AgTlGeF6 (P312)
functional: HSE
calculated max. energy gap near EF: 5.169 eV
calculated E_gap (HOMO-LUMO): 5.169 eV

Ge1 Se2 (I-42d), bismuth-on-selenium substitution, 1-in-32 replacement
functional: HSE
calculated max. energy gap near EF: 1.292 eV
calculated E_gap (HOMO-LUMO): 1.292 eV
M_tot per cell: 1 Bohr magnetons
largest local magnetic moment (spin contribution): 0.360 Bohr magnetons
experiment: undoped Ge1 Se2 (amorphous): optical gap = 2.2 eV (optical absorption)

MgCu2SiS4 (Pmn21), Ag substituting for Cu, 25% Ag
functional: HSE
calculated max. energy gap near EF: 2.951 eV
calculated E_gap (HOMO-LUMO): 2.951 eV
experiment: undoped MgCu2SiS4 (Pmn21): band gap = 3.2 eV (powder, UV/Vis/NIR diffuse reflectance)

TiS3 (P21/m), Mn substituting for S (site 1 of 3), 1 in 24
functional: HSE
remark: doubtful
calculated max. energy gap near EF: 0.699 eV
experiment: undoped TiS3 (P21/m): band gap = 1.3 eV